{"formula": "rhombohedral MnCdTe2", "sg": "R3m, no. 160", "xc": "LDA", "remark": "not the ground state", "net magnetization [μB/atom]": 1.2}
{"formula": "Ga2TeSe", "sg": "P3m1", "xc": "HSE06@PBE", "theoretical lowest direct bandgap [eV]": 1.032, "experiment": "GaTe0.5Se0.5 (alloy, monoclinic, C2/m): band gap 1.8 eV (nanostructure, photoluminescence)"}
{"formula": "Ba2ZrNbO6", "sg": "P4/mmm", "xc": "PBEsol", "mass density [g/cm3]": 6.506, "average nearest-neighbor distance ⟨dNN⟩ [Å]": 2.221, "a-axis lattice constant [Å]": 4.136, "c [Å]": 8.278, "average distance from the Nb site to its 4 nearest neighbors [Å]": 2.043}
{"formula": "SnPb3O4", "sg": "I4mm", "case": "+1.2% biaxial strain in the (001) plane", "xc": "SCAN", "conduction-band effective mass [m_0]": 0.31}